Within r²SCAN, orthorhombic indium monosulfide in Pnnm is found to have a mass per unit volume of 4.91 g/cm^3, a decomposition energy (negative if stable) of -37 meV atom⁻¹ and an E_coh of 3.38 eV per atom. Experiment gives it a density of 5.18 g/cm³.
Within r2SCAN+rVV10, triclinic FeO2F6 in P-1 is found to have a calculated minimum direct energy gap of 1.16 eV.
Within r²SCAN, trigonal Pd2Sr3 in P-3m1 is found to have a V/N of 30.9 Å3/atom.
Within r²SCAN, orthorhombic AlCsH2 in Cmcm is found to have a mass per unit volume of 2.81 g/cm^3, a decomposition energy (negative if stable) of 2 meV atom⁻¹ and an E_coh of 2.50 eV per atom.
Within HSE06, rhombohedral K2ZrB2O6 in R-3m is found to have an E_form of -2.73 eV per atom.
cubic NiSrO2 in Fd-3m was studied in r2SCAN+U, where its V/N equals 12.5 Å3/atom. Experiment gives NiSrO2 (Cmcm) a volume of 14.34 Å³/atom (diffraction).
Within r²SCAN, cubic Mn2ZnSe4 in Fd-3m is found to have a highest magnetic moment on any atom of 3.97 μ_B, a μ0M of 0.62 T, an unsigned degree of spin polarisation at EF of 100 % and an energy gain of the FM state over the most stable alternative spin configuration of 59 meV per magnetic atom.
monoclinic WVCa2O6 in P21/c was studied in r²SCAN, where its mass per unit volume equals 5.92 g/cm^3, its decomposition energy (negative if stable) equals -17 meV atom⁻¹ and its E_coh equals 6.29 eV per atom.
SrCaInN in Cmcm was studied in r²SCAN, where its mass per unit volume equals 4.37 g/cm^3, its decomposition energy (negative if stable) equals 5 meV atom⁻¹, its E_coh equals 3.53 eV per atom and its DOS at EF equals 0.281 per eV per atom.
orthorhombic CoScP in Pnma was studied in r²SCAN, where its shear elastic modulus equals 102 GPa and its modulus of elasticity in tension equals 252 GPa.
Eu2BN2Cl in R-3m was studied in r²SCAN, where its E_form equals -1.69 eV per atom.
Within HSE06, orthorhombic Tl3SF in Pnma is found to have a calculated minimum direct energy gap of 1.31 eV.
Within PBE, monoclinic WMgEu2O6 in P21/c is found to have a magnetic moment of 0.00 μB/atom.
Within r2SCAN+U, monoclinic lithium cobalt phosphate in Pc is found to have a highest magnetic moment on any atom of 2.53 μ_B, a μ0M of 0.00 T and an energy gain of the FM state over the most stable alternative spin configuration of -2 meV per magnetic atom. In experiments on LiCoPO4 (olivine, Pnma), the ordered moment is 3.35 μB (for Co). In experiments on LiCoPO4 (olivine, orthorhombic, Pnma), the saturation moment per atom is 0.5143 μB (along b, pulsed-field magnetization).
Within PBE, GdMnSi in P4/nmm is found to have a highest magnetic moment on any atom of 7.09 μ_B, a μ0M of 1.11 T, an unsigned degree of spin polarisation at EF of 43 % and an energy gain of the FM state over the most stable alternative spin configuration of -10 meV per magnetic atom. When it is measured, the saturation moment per atom is 1.667 μB (magnetisation).
Within r2SCAN+D4, orthorhombic MoZn2O4 in Imm2 is found to have a V/N of 10.9 Å3/atom.